compound & space group & case & measured & theory & remark & result \\
\hline
MgZrBi$_2$ & #166 & +1% uniaxial strain parallel to [0001] & - & LDA & - & density of electronic states g(E) within roughly 0.2 eV on either side of the Fermi level 0.468 states/eV per atom; average band velocity magnitude at E$_F$ 4.726 10⁵ m/s \\
BaPbHf$_2$O$_6$ & #123 & shear strain of +6.75% between the [110] and [001] directions & - & PET-OMat-S+D3(BJ) (machine-learned potential) & - & energy relative to the unstrained structure 16.38 meV atom⁻¹; τ$_{shear}$ 5.435 GPa \\
InSbSe2Te & R3m & +1% biaxial strain in the (0001) plane & - & PBE+D3(BJ) & - & energy relative to the unstrained structure 1.356 meV atom⁻¹; average in-plane stress (σ$_{xx}$ + σ$_{yy}$)/2 (tensile > 0) 0.782 GPa \\
CdZnSc$_4$O$_8$ & #216 & - & - & MACE-MPA-0+D3(BJ) (machine-learned potential) & - & arithmetic mean of the Voigt and Reuss shear moduli 59.04 GPa; E$_{Hill}$ 157.3 GPa; C11 206.9 GPa; C12 130.7 GPa; C44 79.21 GPa; Voigt-Reuss-Hill Poisson ratio ν$_{VRH}$ 0.332 \\
germanium(IV) sulfide & #72 & - & GeS2 (I-42d): volume 22.88 Å³/atom (diffraction) & PET-OMat-S+D3(BJ) (machine-learned potential) & doubtful: it relaxed to a cell whose proportions differ from the given one's by over 8% & mean atomic volume 25.7 Å^3/atom \\
LiSb$_3$O$_8$ & #14 & under 9 GPa & - & r²SCANh & - & theoretical min. direct gap 3.032 eV \\
barium tin oxide & #167 & - & BaSnO3 (Pm-3m): density 7.238 g/cm³ & PBEsol & - & mass density 7.201 g cm⁻³; average nearest-neighbour interatomic distance 2.230 Å; unit-cell parameter a 5.831 Å; unit-cell parameter c 14.28 Å; shortest interatomic distance involving Sn 2.062 Å \\
Hf2VWMn4 & R-3m & - & - & PBEsol & - & mean atomic volume 13.6 Å^3/atom \\